First-principles data

hybrid DFT (HSE06) predicts that sulvanite Cu3NbTe4 has a theoretical smallest direct gap of 2.03 eV. hybrid DFT (HSE06) gives BaAg2GeTe4 [I222] a theoretical smallest direct gap of 0.11 eV, a crystal density of 5.84 g/cm³ and a signed distance to the hull of all other phases (positive above) of 8 meV/atom. hybrid DFT (HSE06) gives 6H-Ba3ZnSb2O9 a theoretical smallest direct gap of 4.13 eV and a theoretical band gap with SOC of 4.13 eV. hybrid DFT (HSE06) predicts that SrCaGe [Pnma] has a theoretical smallest direct gap of 0.88 eV and a theoretical band gap with SOC of 0.86 eV. hybrid DFT (HSE06) predicts that orthorhombic YCrO3 has a theoretical smallest direct gap of 4.51 eV, a crystal density of 5.78 g/cm³ and a signed distance to the hull of all other phases (positive above) of -47 meV/atom. In the lab, it shows a density of 5.746 g/cm³ (perovskite, from unit-cell volume). hybrid DFT (HSE06) predicts that Li2CaSiO4 [I-42m] has a theoretical smallest direct gap of 7.72 eV. hybrid DFT (HSE06) gives Ag2MgSiS4 [Pc] a theoretical smallest direct gap of 3.25 eV, a crystal density of 3.75 g/cm³ and a signed distance to the hull of all other phases (positive above) of -13 meV/atom. r2SCANh predicts that SbAs3Te6 [Cm] has a theoretical smallest direct gap of 0.82 eV, a theoretical band gap with SOC of 0.59 eV, a crystal density of 5.76 g/cm³ and a signed distance to the hull of all other phases (positive above) of 20 meV/atom. hybrid DFT (HSE06) predicts that AlAs (aluminum arsenide) has a theoretical smallest direct gap of 2.95 eV and a theoretical band gap with SOC of 1.97 eV. In the lab, it shows a smallest direct gap of 3.14 eV (zincblende, 300 K, transmission) and a band gap of 2.16 eV (approximate). hybrid DFT (HSE06) predicts that Mg4VO5 (magnesium vanadium oxide) [R-3m] has a theoretical smallest direct gap of 3.49 eV. hybrid DFT (HSE06) predicts that MgGeO3 [R3c] has a theoretical smallest direct gap of 4.71 eV. Measurements on MgGeO3 (Pbca) find an optical gap of 5.68 eV (polycrystal, 295 K, diffuse reflectance). DFT (r2SCAN) gives two-layer pseudowollastonite (CaSiO3) [C2/c] a theoretical smallest direct gap of 5.49 eV.